Compound & Symmetry & Functional & Least direct gap by QSGW with the vertex [eV] & Band gap by QSGW with the vertex [eV] & expt. \\
\hline
wurtzite LiBr & P63mc & QSGW with the vertex & 8.24 & 8.24 & LiBr (Fm-3m): optical gap 7.2 eV (lowest absorption peak); LiBr (NaCl structure, Fm-3m): band gap 7.6 eV \\
wurtzite aluminium nitride & P63mc & QSGW with the vertex & 6.59 & 6.59 & band gap 6.2 eV (wurtzite, 300 K, direct), band gap 6.2 eV (adamantine, 300 K) \\